Calculated properties

[PET-OMat-S (machine-learned potential)] Co8Ta3Ti (P-4m2) (remark: without LO-TO splitting): top zone-centre optical mode = 359 cm⁻¹
[SevenNet-l3i5 (machine-learned potential)] Pd4GeTi (P-6m2) (remark: without LO-TO splitting): top zone-centre optical mode = 220 cm⁻¹
[rigid-ion Morse (force field)] tetragonal SrTiO3 (I4/mcm), -1% uniaxial strain along [001] (remark: doubtful: the result may have an error that comes from the set-up or the analysis; without LO-TO splitting): top zone-centre optical mode = 703 cm⁻¹; vs experimental value: unstrained SrTiO3 (cubic perovskite, Pm-3m): highest zone-centre phonon = 544 cm⁻¹ (single crystal, 300 K, infrared ellipsometry)
[MACE-MPA-0 (machine-learned potential)] Sr2RuNbO6 (P4/mmm) (remark: without LO-TO splitting): top zone-centre optical mode = 586 cm⁻¹
[PBE] In3Ni2 (P-3m1) (remark: without LO-TO splitting): top zone-centre optical mode = 196 cm⁻¹
[PBE] MgSrS2 (R-3m), +2% strain along the [11-20] axis, no transverse cell relaxation (remark: without LO-TO splitting): top zone-centre optical mode = 265 cm⁻¹
[MACE-MPA-0 (machine-learned potential)] TiGe (F-43m) (remark: without LO-TO splitting): top zone-centre optical mode = 227 cm⁻¹
[PET-OMat-S (machine-learned potential)] CoCu2Al (Immm) (remark: without LO-TO splitting): top zone-centre optical mode = 334 cm⁻¹
[EAM (force field)] NiAg (R-3m) (remark: without LO-TO splitting): top zone-centre optical mode = 225 cm⁻¹
[MACE-MPA-0 (machine-learned potential)] Mg3STe2 (P-3m1) (remark: without LO-TO splitting): top zone-centre optical mode = 267 cm⁻¹
[PET-MAD-S 1.6 (machine-learned potential)] InAl3Sb4 (Amm2) (remark: without LO-TO splitting): top zone-centre optical mode = 320 cm⁻¹
[PBEsol] Al3ScN4 (Cm) (remark: without LO-TO splitting): top zone-centre optical mode = 733 cm⁻¹
[PET-MAD-S 1.6 (machine-learned potential)] MoW3O12 (P4mm) (remark: without LO-TO splitting): top zone-centre optical mode = 1020 cm⁻¹
[PBEsol] ScTlS2 (P6_3/mmc) (remark: without LO-TO splitting): top zone-centre optical mode = 360 cm⁻¹
[LAK] cubic SrHfO3 (Pm-3m) (remark: without LO-TO splitting): top zone-centre optical mode = 577 cm⁻¹
[SevenNet-0 (machine-learned potential)] CrSi2 (P6422), -2.25% biaxial strain in the (0001) plane, other dimensions held (remark: without LO-TO splitting): top zone-centre optical mode = 384 cm⁻¹; vs experimental value: CrSi2 (P6222): highest zone-centre phonon = 456 cm⁻¹ (the highest Raman-active mode, at 295 K, by Raman spectroscopy, on a single crystal)
[r2SCAN] TaAsBr, sheet (remark: without LO-TO splitting): top zone-centre optical mode = 242 cm⁻¹
[PET-OMAD-S+D3(BJ) (machine-learned potential)] Sn4S7Se (R3m) (remark: without LO-TO splitting): top zone-centre optical mode = 320 cm⁻¹
[PBE] PbCdSeTe (R3m) (remark: without LO-TO splitting): top zone-centre optical mode = 124 cm⁻¹
[PET-OMat-S (machine-learned potential)] Ti2N2FBr, sheet, +0.5% biaxial strain in its plane (remark: without LO-TO splitting): top zone-centre optical mode = 612 cm⁻¹
[PBE] AlGaIn2N4 (P3m1), at 3 GPa (remark: without LO-TO splitting): top zone-centre optical mode = 760 cm⁻¹
[SevenNet-0+D3(BJ) (machine-learned potential)] ScInN2 (R-3m) (remark: without LO-TO splitting): top zone-centre optical mode = 559 cm⁻¹
[PBEsol] 2H delafossite AlCuO2, at 15 GPa (remark: without LO-TO splitting): top zone-centre optical mode = 901 cm⁻¹; vs experimental value: AlCuO2 (rhombohedral delafossite, R-3m) at ambient pressure: highest zone-centre phonon = 767.2 cm⁻¹ (Raman spectroscopy)
[PBE+D3] 2H-GaSb, -1.2% axial strain in the [11-20] direction (remark: without LO-TO splitting): top zone-centre optical mode = 232 cm⁻¹; vs experimental value: unstrained GaSb (zinc blende, F-43m): highest zone-centre phonon = 225.6 cm⁻¹ (Raman scattering)
[rigid-ion Morse (force field)] SrCaGe2O6 (P4/mmm) (remark: without LO-TO splitting): top zone-centre optical mode = 789 cm⁻¹
[PET-OMat-S (machine-learned potential)] B2NP (P3m1) (remark: without LO-TO splitting): top zone-centre optical mode = 954 cm⁻¹
[LDA] ScGe2SbS5 (P3m1) (remark: without LO-TO splitting): top zone-centre optical mode = 336 cm⁻¹
[Stillinger-Weber (force field)] ZnCd4Te5 (Cm) (remark: without LO-TO splitting): top zone-centre optical mode = 256 cm⁻¹
[PET-OMat-S (machine-learned potential)] CuPTe2 (R-3m) (remark: without LO-TO splitting): top zone-centre optical mode = 261 cm⁻¹
[PBEsol] Ga3AlN4 (P-43m) (remark: without LO-TO splitting): top zone-centre optical mode = 693 cm⁻¹
[SevenNet-l3i5 (machine-learned potential)] TiZrCa2O6 (P4/mmm) (remark: without LO-TO splitting): top zone-centre optical mode = 833 cm⁻¹
[MACE-MPA-0 (machine-learned potential)] SbFeO3 (R3m) (remark: not the ground state; without LO-TO splitting): top zone-centre optical mode = 599 cm⁻¹